DFT results

We ran rev-vdW-DF2 on the (10-10) ScAgGe surface (P-62m) (15.7 Å film) and found that its work function is 4.43 eV.
We ran DFT (PBEsol) on the (110) surface of HfWCo (Fmmm) (4.3 Å film) and found that its work function is 4.09 eV.
We ran DFT (PBE) on Ta2W2Mo2As5P (Cm) and found that its density of states within about 0.4 eV of the Fermi level is 0.470 states/eV per atom and its energy of mixing from TaWMoP3 and TaWMoAs3 in the Amm2 structure is 10.82 meV/atom.
We ran DFT (PBE) on Sn2Ge3Si3 (P1) and found that its lattice constant a is 4.155 Å, its lattice constant b is 7.178 Å and its lattice constant c is 7.203 Å.
When WMoSi4 (Cmmm) is calculated with DFT (PBEsol), the density of states within about 0.2 eV of the Fermi level is 0.085 states/eV per atom, the shear modulus (Hill average) is 195.3 GPa, the Young's modulus (Hill average) is 455.2 GPa, the Poisson's ratio (Hill average) is 0.165, the longitudinal speed of sound in a polycrystal is 7.735 km/s and the transverse speed of sound in a polycrystal is 4.899 km/s.
When the (10-10) LiGaS2 surface (P-3m1) (18.3 Å film) is calculated with PW91, the calculated smallest direct gap is 1.488 eV. In the lab, bulk LiGaS2 (Pna21) shows a band gap of 3.93 eV (300 K, optical absorption).
When CdZn3S4 (P3m1) is calculated with DFT (PBE), the calculated widest gap near the Fermi level is 1.494 eV and the calculated gap between filled and empty levels is 1.494 eV. Measurements on Cd0.25Zn0.75S (alloy, P63mc) find a band gap of 3.2 eV (film, optical absorption).
We ran DFT (PBE) on Sn3GeO8 (C2/m) (remark: doubtful: it includes the strain energy of another functional's geometry) and found that its formation energy is -1.54 eV/atom.
When alpha-cristobalite SiO2 (P43212) is calculated with DFT (PBEsol), the lattice constant a is 5.045 Å. In experiments on it, a = 4.973, c = 6.926 Å (α-cristobalite).
We ran SevenNet-l3i5 (machine-learned potential) on Hf2Ti2VN5 (Imm2) and found that its shear modulus (Hill average) is 109.8 GPa, its Young's modulus (Hill average) is 289.1 GPa, its highest zone-centre vibration of the computed cell is 568.6 cm⁻¹, its Poisson's ratio (Hill average) is 0.316, its longitudinal speed of sound in a polycrystal is 6.670 km/s and its transverse speed of sound in a polycrystal is 3.457 km/s.
When CoNiCu (C2/m) is calculated with EAM (force field), the lowest optical phonon at the zone centre (negative if imaginary) is 108.5 cm⁻¹.
We ran rev-vdW-DF2 on neutral Se on the Pd site (next to 6 Te) in Pd2Te2SeS (P3m1) (36-atom cell) and found that its density of states within about 0.4 eV of the Fermi level is 0.448 states/eV per atom.
We ran DFT (PBE) on As on the S site in ZnS (P3m1) (1 in 18) (remark: doubtful: the moment doesn't fit the electron count, so bands are partly filled on this k-mesh) and found that its net spin moment of the cell is 0.782 μB and its largest spin moment on one atom is 0.174 μB.
We ran vdW-DF2 on a freestanding sheet of CdI2-type HfS2 (2 layers) and found that its ionization potential is 6.78 eV.
When the (1 1 0) Li2CaSi surface (P4/mmm) (10.0 Å film) is calculated with PBEsol+D3(BJ) (remark: doubtful), the density of states within about 0.2 eV of the Fermi level is 0.844 states/eV per atom.
We ran DFT (PBEsol) on the (11-20) InAlSb2 surface (P3m1) (8.9 Å film) and found that its electron affinity is 3.95 eV.